DFT results

paraelectric lithium niobate by LDA => E_form -2.88 eV atom⁻¹; vs expt.: LiNbO3 (R3c): formation enthalpy = -2.774 eV/atom
Co3 Fe2 Ni3 (space group P4mm), +1% uniaxial deformation along [001] by GGA-PBEsol => calculated VBM–CBM gap 0.00 eV
B2 Co1 Ta1 (space group Pnma) by GGA-PBE => E_form -0.64 eV atom⁻¹
Mo3 S5 Te1, 2D form, isotropic in-plane strain of +1% by Stillinger-Weber (force field) => strain energy per atom 2.221 meV/atom, mean in-plane stress (σ_xx + σ_yy)/2 (negative in compression) 1.165 N/m
Cd1 Cu4 O5 (space group Cm) by GGA-PBEsol => Cu-site bond length averaged over the 4 nearest neighbours 1.938 Å
Al2 C3 Hf8 N3 (space group P-3m1) by GGA-PBE => atomic volume 14.3 Å^3/atom
Al2TeSe (space group R3m), +0.75% shear strain between [11-20] and [0001] by PBE+D3(BJ) => strain energy per atom 0.047 meV/atom, τ 0.065 GPa
Ga2 Se1 Te2, 2D form, using the Sc2SeTe2 cell parameters by r²SCAN => density of states within about 0.2 eV of the Fermi energy 0.394 states/eV per atom
Ge1 Hf1 O6 Si1 (space group P2) by r²SCAN (remark: doubtful) => hole conductivity effective mass (directional harmonic mean) 2.577 mₑ
half-Heusler IrMnSb, +2.25% biaxial (111) strain at constant perpendicular cell length by MACE-MPA-0 (machine-learned potential) => strain energy per atom 16.65 meV/atom, ⟨σ_∥⟩ (tension positive) 5.881 GPa
ordered Ge0.5Si0.5C (space group P3m1), biaxial ε_∥ = +3.6%, (11-20) plane by r²SCAN => atomic volume 11.8 Å^3/atom
I1 In2 N1 (space group P-6m2) by r2SCAN+rVV10 => atomic volume 28.0 Å^3/atom
ordered InP0.5As0.5 (space group Pmn21) by PET-OMat-S (machine-learned potential) => atomic volume 28.0 Å^3/atom
Al2 O6 Sr1 Zr1 (space group R32), at p = 8 GPa by GGA-PBEsol => atomic volume 9.7 Å^3/atom
C1 Ca2 La1 P1 (space group P4mm), biaxial ε_∥ = -1.5%, (001) plane by r²SCAN => a-axis length 4.546 Å, length of lattice vector c 6.111 Å, ρ_calc 3.446 g/cm^3, mean NN distance 2.477 Å, minimum first-shell coordination distance d_min of La 2.246 Å, maximum distance from La to its first-shell neighbors 2.246 Å
Co1 Pd1 Si2 (space group Pmn21) by GGA-PBEsol => density of states within about 0.2 eV of the Fermi energy 0.328 states/eV per atom
ordered W0.5Mo0.5S2, 2D form by GGA-PBE => ionization energy 5.78 eV
ordered ZnSe0.25Te0.75 (space group R3m) by PET-MAD-S 1.6+D3(BJ) (machine-learned potential) => E_form -0.62 eV atom⁻¹
Au4 Bi1 In1 (space group R3), +3% strain along [0001], no Poisson relaxation by PET-MAD-S 1.6 (machine-learned potential) (remark: without LO-TO splitting) => maximum zone-center phonon frequency (no LO-TO splitting) 153 cm^-1
TaMo3S5Se3 (space group Pm), +0.75% uniaxial strain along [001] by optB88-vdW => density of states within about 0.4 eV of the Fermi energy 0.228 states/eV per atom, strain energy per atom 0.152 meV/atom, uniaxial normal stress (compression negative) 0.347 GPa
aluminum (Al) (space group Fm-3m) by PET-OMAD-S (machine-learned potential) => atomic volume 16.2 Å^3/atom; vs expt.: volume = 16.41 Å³/atom (diffraction)
Nb1 W6 (space group C2/m) by PW91 => density of states within about 0.2 eV of the Fermi energy 0.387 states/eV per atom
ordered Co2Si0.75Ge0.25 (space group Pm), -3% uniaxial deformation along [010] by GGA-PBEsol (remark: doubtful: the average over energy may be far from the value at the Fermi level itself, and can even change the other way) => density of states within about 0.4 eV of the Fermi energy 0.999 states/eV per atom
B2 Te5 (space group I4/m) by GGA-PBEsol => atomic volume 25.4 Å^3/atom
N3 Nb2 V1 (space group Immm), at p = 4.5 GPa by GGA-PBE => density of states within about 0.2 eV of the Fermi energy 0.568 states/eV per atom, spin polarization near E_F 20.45 %, maximum spin magnetic moment on a single atom 0.836 μB
Hg2STe (space group P3m1), -1% biaxial strain in the (0001) plane by Stillinger-Weber (force field) => strain energy per atom 1.274 meV/atom, ⟨σ_∥⟩ (tension positive) -0.698 GPa
NaCl-type cesium fluoride by GGA-PBEsol => m_e* 0.40 mₑ
Hf2 Se6 V1, 2D form, isotropic in-plane strain of +2.4% by GGA-PBEsol => density of states within about 0.2 eV of the Fermi energy 0.548 states/eV per atom, spin polarization near E_F 86.68 %, maximum spin magnetic moment on a single atom 1.132 μB, strain energy per atom 9.964 meV/atom, mean in-plane stress (σ_xx + σ_yy)/2 (negative in compression) 1.683 N/m
WReSe3Te (space group P3m1) by LDA+SOC => density of states within about 0.2 eV of the Fermi energy 0.474 states/eV per atom
Co4AlSiO8 (space group F-43m) by GGA-PBE => a-axis length 8.215 Å, ρ_calc 5.017 g/cm^3, mean NN distance 1.811 Å, minimum first-shell coordination distance d_min of O 1.676 Å, maximum distance from O to its first-shell neighbors 1.778 Å
CsBa2AsCl2 (space group P-6m2), +2.25% uniaxial strain along [11-20], other dimensions held by GGA-PBE => strain energy per atom 2.028 meV/atom, uniaxial normal stress (compression negative) 0.786 GPa
Nb3ReS4Se4 (space group P3m1), +2% biaxial strain in the (0001) plane, other dimensions held by r2SCAN+D3(BJ) => mean NN distance 2.506 Å, minimum first-shell coordination distance d_min of Se 2.533 Å, maximum distance from Se to its first-shell neighbors 2.617 Å